formula	space group	case	method	remark	result	expt.
AgFeO$_2$	C2/m, no. 12	-	PBEsol	-	avg. NN distance at the Ag site (6 neighbors) 2.694 Å	-
Cr$_2$O$_3$	R$\bar{3}$c, no. 167	+2.4% [11$\bar{2}$0]/[1$\bar{1}$00] shear strain	PET-OMat-S (machine-learned potential)	-	strain energy 1.862 meV atom⁻¹; shear stress component 2.441 GPa	-
stannite-type Cu$_2$HgSiTe$_4$	-	-1.2% equibiaxial strain in (001)	PBEsol	without LO-TO splitting	maximum zone-center phonon frequency (no LO-TO splitting) 355 cm-1	-
CuMnSb	I$\bar{4}$m2, no. 119	-1% axial strain in the [001] direction	PBE	-	calculated electronic band gap 0.00 eV	unstrained CuMnSb (F-43m): band gap 0 eV (a metal, no gap)